Computed values

Formula  Symmetry  System  Functional  Remark  Result  measured
indium gallium aluminum antimonide (InGa2AlSb4)  P-42m, tetragonal  +1% biaxial strain in the (001) plane  r2SCAN+rVV10  -  computed band gap 0.3 eV  -
lithium gallium sulfide (LiGaS2)  I-42d, tetragonal  -  HSE06  -  volume 20 Å³ per atom  LiGaS2 (Pna21): volume 20.01 Å³/atom (diffraction)
K2ScSbTe2S2  P2/m  -  r2SCAN+rVV10  doubtful: it includes the strain energy of another functional's geometry  energy of mixing from K2ScSbTe4 and K2ScSbS4 in the P2/m structure 100.8 meV/atom  -
magnesium manganese phosphide (MgMnP)  P4/nmm, tetragonal  -  r²SCAN  -  net magnetic moment 0.8 μB per atom  -
intermetallic VZn2Al  P4/mmm, tetragonal  -  PET-OMAD-S (machine-learned potential)  -  bulk modulus 130 GPa  -
Mn7S3Te4  Imm2, orthorhombic  -  PBEsol  not the ground state  density of states within about 0.4 eV of the Fermi level 0.645 states/eV per atom; spin polarisation near the Fermi level -39.17 %; shear modulus (Hill average) 11.67 GPa; Young's modulus (Hill average) 31.22 GPa; largest spin moment on one atom 4.301 μB; Poisson's ratio (Hill average) 0.338  -
Mo2WTiSi4  Pmm2  -  r2SCAN+SOC  -  density of states within about 0.2 eV of the Fermi level 0.437 states/eV per atom  -
Cs2Ag2Si3C  Pmm2, orthorhombic  -  r²SCAN  doubtful  mean electronic relative permittivity 4.565; long-wavelength refractive index (mean over directions) 2.137  -